1. triclinic Cu11Y6O24 [P-1]: r2SCAN+U shear modulus 66 GPa, Young modulus 174 GPa
2. trigonal In2FeS4 [P-3m1]: r2SCAN+rVV10 volumetric mass density 4.28 g/cm3, ΔE vs. competing phases 67 meV/atom, E_coh per atom 3.85 eV/atom [measured: In2FeS4 (indite, Fd-3m): density 4.67 g/cm³]
3. LaRhGa2 [Cmmm]: r2SCAN volume per atom 21 Å^3/atom
4. orthorhombic Zr6AlN4 [Cmcm]: r2SCAN+rVV10 ω_p,mid/ω_p,max (principal values) 0.66, solar absorptance of a flat surface 43 %, daylight transmittance at a film thickness of 10 nm 30 %, quasi-static Q_LSPR (−ε_1/ε_2) at 633 nm 0.25, R(633 nm) 56 %, ΔR between polarizations at 633 nm 2 points
5. tetragonal ordered Cd0.5Zn0.5Te [P-4m2]: HSE06 theoretical E_g 1.8 eV
6. NO3Br [P212121]: HSE06+D3 dS/dΩ of the strongest Raman line with ω > 50 cm⁻¹ (HSE06) 982.6 10⁻⁹ per cm and steradian, HSE06 Raman efficiency summed over all non-longitudinal modes above 50 cm⁻¹ 3951.4 10⁻⁹ per cm and steradian, strongest-peak-to-total Raman area ratio A_peak/A_total (HSE06) 25 %, maximum phonon frequency ω_max at Γ (HSE06, no NAC) 1686 1/cm
7. wurtzite MgSe [P63mc]: r2SCAN formation energy per atom -1.5 eV/atom [measured: MgSe (NaCl type (B1), Fm-3m): formation enthalpy -272 kJ/mol (298 K)]
8. Cd4ZnSe5 [R3m]: AMSET without the carriers' screening of phonons (r2SCAN's bands fitted to HSE06's, with spin-orbit coupling) electron mobility at 900 K (AMSET) 99 cm²/Vs, AMSET-calculated power factor (PF) at 900 K, maximised over electron concentration 4.7 μW/(cm K²), Seebeck coefficient calculated with AMSET at 900 K and an electron concentration of 10¹⁹ cm⁻³ -185 μV/K, ZT at optimal n-type doping (T = 900 K, assumed κ_L) 0.33, electron mobility μ_e at 900 K along the second-highest-mobility axis (AMSET) 102 cm²/Vs, Fröhlich scattering rate for electrons in the pristine material at 900 K 117.9 per ps
9. trigonal Cd2CaP2 [P-3m1]: evGW0 from r2SCAN E_g^dir (evGW₀) 1.70 eV [measured: band gap 1.58 eV (powder, photoluminescence)]
10. B3 CaS: r2SCAN total magnetic moment per atom 0.0 μB/atom
11. tetragonal LaLuP2O8 [I-4m2]: Boltzmann equation in r2SCAN coherence fraction κ_C/(κ_P + κ_C) at 300 K from r2SCAN BTE calculations 4.53 %, κ_ph anisotropy ratio (max/min, 300 K, r2SCAN-BTE) 1.19, smallest eigenvalue of the κ_L tensor at 300 K (r2SCAN-BTE) 4.89 W/(m K), ⟨Γ/ω⟩ (phonon BTE, r2SCAN, 300 K) 1.57 %, r2SCAN BTE lattice thermal conductivity at 300 K, averaged over x, y and z 5.20 W/(m K), mean phonon thermal conductivity κ_ph at 300 K and 20 nm grain size calculated with the r2SCAN functional 2.61 W/(m K)
12. monoclinic Fe4Bi3GdO12 [Pm]: r2SCAN formation energy per atom -1.8 eV/atom
13. ilmenite NiTiO3 [R-3]: r2SCAN κ-weighted median phonon MFP (r2SCAN, BTE, 300 K) 60.0 nm, four-phonon (4ph) share of scattering among the phonons responsible for heat transport at 300 K from the Peierls–Boltzmann equation in r2SCAN 4.2 %
14. rhombohedral NiCdF6 [R-3]: r2SCAN+U formation energy per atom -1.9 eV/atom
15. Ta3Cr8Al [P3m1]: r2SCAN formation energy per atom 0.1 eV/atom
16. monoclinic Ca2K3SbO6 [C2/m]: r2SCAN0 total (electronic + ionic) dielectric constant 9
17. trigonal PdSrTeO6 [P312]: r2SCAN+rVV10 total magnetic moment per atom 0.0 μB/atom
18. tetragonal Lu2BC2 [I4/mmm]: Ziman's formula (on r2SCAN's electron-phonon coupling, with PBEsol's spin-orbit correction) r2SCAN phonon-limited temperature coefficient of resistivity α at 300 K with any correction for spin-orbit coupling 0.446 % per K
19. triclinic Sn3TiCa4Si4O20 [P-1]: PBE0 volume per atom 12 Å^3/atom
20. Sr3Cu4Zn4 [Immm], (411) surface: r2SCAN work function 3.0 eV
21. orthorhombic ZnY4Te3 [Cmmm], (201) face: r2SCAN+rVV10 specific surface energy 0.7 J m-2
22. orthorhombic Cs2TeS2 [Cmc21]: r2SCAN+rVV10, for one domain at 0 K abs(d_33) 11.2 pC/N
23. hexagonal Ni3Co3Fe [P63/m]: r2SCAN shear modulus 102 GPa, Young modulus 265 GPa
24. tetragonal Nb3Si2 [P4/mbm], (111) face: r2SCAN work function 4.4 eV